Calculated properties

compound	space group	case	observed	method	remark	maximum zone-center phonon frequency (no LO-TO splitting) [cm-1]
Sr$_{2}$PBr	R-3m	-	-	PET-MAD-S 1.6 (machine-learned potential)	without LO-TO splitting	234
TaMoC$_{2}$	P-6m2	-	-	DFT-PBEsol	without LO-TO splitting	733
thallium bismuth sulfide (TlBiS$_{2}$)	R-3m	at p = 6 GPa	-	DFT-PBEsol	without LO-TO splitting	253
Heusler HfPd2Al	Fm-3m	at 8 GPa	-	DFT-PBEsol	without LO-TO splitting	264
rock-salt TaC	Fm-3m	at 5 GPa	-	PET-OMAD-S (machine-learned potential)	without LO-TO splitting	580
zinc-blende AlP	F-43m	+1.6% biaxial strain in the (110) plane	unstrained AlP (F-43m): zone-centre TO phonon 13.2 THz, or 440.3 cm⁻¹	DFT (LDA)	without LO-TO splitting	436
B3 zinc oxide	-	(001)-plane biaxial strain: +1.2%	ZnO (P63mc): highest zone-centre phonon 552 cm⁻¹ (the silent B1 mode, at 10 K, by inelastic neutron scattering, on a single crystal)	PET-OMat-S+D3(BJ) (machine-learned potential)	without LO-TO splitting	378
NbW$_{3}$	Pm-3m	-	-	PET-MAD-S 1.6 (machine-learned potential)	without LO-TO splitting	258
InGaAlN3	P3m1	-	-	PET-MAD-S 1.6+D3(BJ) (machine-learned potential)	without LO-TO splitting	773
zinc-blende SiGe	-	-	Si0.5Ge0.5 (diamond-type random alloy, Fd-3m): highest zone-centre phonon 490 cm⁻¹ (film, 300 K, Raman scattering)	DFT-PBEsol	without LO-TO splitting	410
VMo$_{3}$N$_{4}$	P-6m2	-	-	PET-OMAD-S (machine-learned potential)	without LO-TO splitting	600
Ti$_{2}$Mo$_{2}$CN	I-4m2	-	-	DFT (r2SCAN)	without LO-TO splitting	739
rock-salt NbC	Fm-3m	at 2 GPa	NbC (Fm-3m) at ambient pressure: zone-centre TO phonon 17 THz, or 567 cm⁻¹ (zone-centre optical mode, TO and LO not distinguished)	PET-OMAD-S (machine-learned potential)	without LO-TO splitting	525
Ca2AsBr	R-3m	using the Ca2AsI cell parameters	-	DFT-PBEsol	without LO-TO splitting	221
Ta$_{2}$TiC$_{3}$	Immm	-	-	PET-OMAD-S (machine-learned potential)	without LO-TO splitting	682
Nb$_{3}$W$_{3}$Al$_{2}$	R32	-	-	DFT-PBEsol	without LO-TO splitting	323
AgCuSb$_{2}$	P-3m1	-	-	PET-OMat-S (machine-learned potential)	without LO-TO splitting	168
Mo2AsP	P-6m2	-	-	DFT (r2SCAN)	without LO-TO splitting	416
B2 MgAg	-	at p = 10 GPa	-	PET-MAD-S 1.6 (machine-learned potential)	without LO-TO splitting	260
Nb$_{2}$ZrC	P6$_{3}$/mmc	-	-	DFT-PBEsol	without LO-TO splitting	635
lanthanum scandate (LaScO$_{3}$)	P-6m2	at p = 6 GPa	-	DFT-PBEsol	without LO-TO splitting	692
KLaTe$_{2}$	R-3m	-	-	DFT-PBEsol	without LO-TO splitting	146
titanium dichloride (TiCl$_{2}$)	Fm-3m	-	-	MACE-MPA-0 (machine-learned potential)	without LO-TO splitting	241
Hf$_{2}$CO	R3m	-	-	DFT-PBEsol	without LO-TO splitting	635